DFT results

CuGaNi2 [No. 225], with the lattice vectors of TiNi2Cu
functional: DFT (PBE)
computed E_gap: 0.00 eV

MnS [No. 194], under 10 GPa pressure
functional: DFT (PBEsol)
a: 3.177 Å
lattice parameter c: 5.493 Å
mass density: 6.019 g cm⁻³
mean distance to the closest neighbouring atom: 2.291 Å
min. S–1NN distance: 2.291 Å
distance from S to its farthest first-shell neighbor: 2.291 Å
experiment: MnS (Fm-3m) at ambient pressure: density 4 g/cm³

In2AlSb2As [P3m1]
functional: DFT (PBEsol)
remark: without LO-TO splitting
highest optical phonon frequency at Γ: 343 1/cm

GaLi3 [No. 225]
functional: DFT (PBEsol)
bulk modulus B0: 29 GPa

Al2BaBi2O12Pb3 [No. 107], with the lattice vectors of BaPb3Al2Nb2O12
functional: DFT (PBEsol)
density of states within about 0.4 eV of the Fermi energy: 0.043 states/eV per atom

Cd2Mg3S3Se2 [No. 160]
functional: PET-OMAD-S (machine-learned potential)
arithmetic mean of the Voigt and Reuss shear moduli: 15.01 GPa
modulus of elasticity (Hill average): 41.15 GPa
single-crystal elastic constant C11: 75.56 GPa
single-crystal elastic constant C12: 47.05 GPa
single-crystal elastic constant C13: 37.60 GPa
single-crystal elastic constant C33: 81.52 GPa

ordered Cd0.5Zn0.5Te [No. 156], +1.6% uniaxial deformation along [1-100], cell otherwise fixed
functional: DFT (PBE)
computed lowest direct band-gap energy E_dir: 0.745 eV

Pd5Pt3 [No. 35], ε_biax = -1% in the (001) plane
functional: MACE-MPA-0 (machine-learned potential)
mean atomic volume: 15.3 Å^3/atom

ordered RuCl1.5Br1.5 [No. 38], uniaxial strain ε = +2% along [100]
functional: vdW-DF-C09
computed E_gap: 0.00 eV

Ba2LaAg3O7 [Pmmm]
functional: DFT (PBE)
ΔEf: -1.52 eV per atom

Cd2LaO6Sb [No. 148]
functional: DFT (PBEsol)
ΔEf: -1.89 eV per atom

Cr3GaN [Pm-3m], on the lattice of Co3GaN
functional: LAK
density of states within about 0.2 eV of the Fermi energy: 0.556 states/eV per atom
electron spin polarization in an energy window around EF: -29.81 %
largest local spin magnetic moment μ_spin: 2.210 Bohr magnetons

AlCo2Ni [No. 187]
functional: MS2
remark: doubtful: it includes the strain energy of another functional's geometry
ΔEf: -0.11 eV per atom

SSeW [No. 187], ε_biax = +2% in the (0001) plane
functional: GFN1-xTB (tight binding)
computed E_gap: 0.90 eV
experiment: SSeW (P3m1): optical gap 1.89 eV (film, 1 layer, 4 K, reflectance contrast and photoluminescence)

AgCuBr2 [P3m1]
functional: PBE0+D3(BJ)-ATM
computed lowest direct band-gap energy E_dir: 2.738 eV

TiNiSi4 [R-3m]
functional: DFT (PBEsol)
density of states within about 0.2 eV of the Fermi energy: 0.342 states/eV per atom
arithmetic mean of the Voigt and Reuss shear moduli: 80.26 GPa
modulus of elasticity (Hill average): 202.7 GPa
single-crystal elastic constant C11: 229.0 GPa
single-crystal elastic constant C12: 113.1 GPa
single-crystal elastic constant C13: 74.35 GPa

ordered AlP0.2As0.8 [No. 160], ε_biax = +3% in the (0001) plane
functional: DFT (PBE)
mean atomic volume: 24.0 Å^3/atom

Sn6GeC9 [R3m]
functional: PET-MAD-S 1.6 (machine-learned potential)
lowest zone-center optical phonon frequency (negative if imaginary): -198.4 1/cm

AlPS4 [No. 82]
functional: DFT (PBEsol)
mh* (harmonic average over directions): 0.889 mₑ

MoTe4Ti [No. 187], ε_biax = -3% in the (0001) plane
functional: rev-vdW-DF2
a: 3.527 Å
lattice parameter c: 14.19 Å
mass density: 7.106 g cm⁻³
mean distance to the closest neighbouring atom: 2.746 Å
min. Mo–1NN distance: 2.735 Å
distance from Mo to its farthest first-shell neighbor: 2.735 Å

GeO8Si2Ti [No. 2]
functional: DFT (PBEsol)
ε(0): 35.5

CN3TaW3 [No. 156]
functional: PET-OMat-S (machine-learned potential)
single-crystal elastic constant C44: 115.7 GPa
Poisson's ratio (Voigt–Reuss–Hill average): 0.297
polycrystalline P-wave velocity: 6.056 km s⁻¹
polycrystalline shear wave velocity: 3.252 km s⁻¹
Debye temperature from elastic constants: 492.0 K

B2NP [No. 160], ε_biax = +2% in the (0001) plane
functional: PW91
computed E_gap: 0.64 eV

Li2O4VZn [No. 187]
functional: PET-OMat-S (machine-learned potential)
bulk modulus B0: 111 GPa

SnSi4CGe4 [Cm], +1.6% biaxial strain in the (001) plane
functional: GFN1-xTB (tight binding)
density of states within about 0.2 eV of the Fermi energy: 0.081 states/eV per atom

rock-salt HfN
functional: DFT (PBEsol)
density of states within about 0.2 eV of the Fermi energy: 0.301 states/eV per atom
mean magnitude of the group velocity on the Fermi surface: 11.02 10⁵ m/s

Li2PdH4 [I4/mmm]
functional: DFT (PBE)
electron effective mass: 0.35 mₑ

ordered SnS0.5Se1.5 [No. 164], P-3m1 atomic arrangement with 25% mixed pairs
functional: r2SCAN+D3(BJ)
remark: doubtful: it includes the strain energy of another functional's geometry
ΔE relative to the P3m1 configuration: 0.186 meV/atom

Bi2Se3Te3Y2 [No. 8], ε_biax = -1.5% in the (100) plane
functional: r2SCAN+D3(BJ)
mean atomic volume: 30.8 Å^3/atom

Fe3Co4 [R-3m], +0.8% uniaxial strain along [11-20]
functional: DFT-LDA
density of states within about 0.2 eV of the Fermi energy: 1.579 states/eV per atom
strain energy: 1.025 meV/atom
uniaxial stress (tension positive): 4.197 GPa

BaClSbSr [No. 123]
functional: r2SCAN meta-GGA
bulk modulus B0: 31 GPa

BN [P-6m2]
functional: rVV10
computed E_gap: 0.00 eV
experiment: BN (phase not stated): band gap 6.4 eV (300 K, indirect)